Calculated properties

The (101̄1) surface plane of hematite (Fe₂O₃) (terminated by O over Fe, from the bulk band edges) was studied in HSE06, where its ionization potential equals 7.60 eV. In experiments on Fe2O3 (hematite (alpha, corundum type), R-3c), the ionisation energy is 6.6 eV (film, photoelectron spectroscopy).
Within r2SCAN+rVV10, the (101̄1) surface plane of InSiTe₃ in P3̄1m (terminated by Te over In, from the bulk band edges) is found to have an ionization potential of 5.37 eV.
Within HSE06, the (001) surface plane of clinopyroxene CaMgGe₂O₆ (terminated by O over O, O and Ge, from the bulk band edges) is found to have an ionization potential of 7.23 eV.
The (010) surface of C18H28Cl4N4O10S2Zn in P-1 (ending in 2 H (out of 3 H) over H (out of 3 H) and H, from the bulk band edges) was studied in HSE06, where its ionization potential equals 6.47 eV.
The (10-10) surface of HP-Bi2O3 in P31c (ending in O over O, from the bulk band edges) was studied in r2SCAN, where its ionization potential equals 5.62 eV.
Within r2SCAN, the (010) surface of Ti2O(PO4)2 in P-1 (ending in half a plane of O over P, from the bulk band edges) is found to have an ionization potential of 9.75 eV.
Within r2SCAN, the (011̄1) surface plane of BaCa₂MgSi₂O₈ in P3̄ (terminated by half a plane of BaCa₂ over O, from the bulk band edges) is found to have an ionization potential of 4.43 eV.
Within r2SCAN, the (011̄2) surface plane of Ca₃WO₆ in R3̄ (terminated by CaO₂ over Ca, from the bulk band edges) is found to have an ionization potential of 4.96 eV.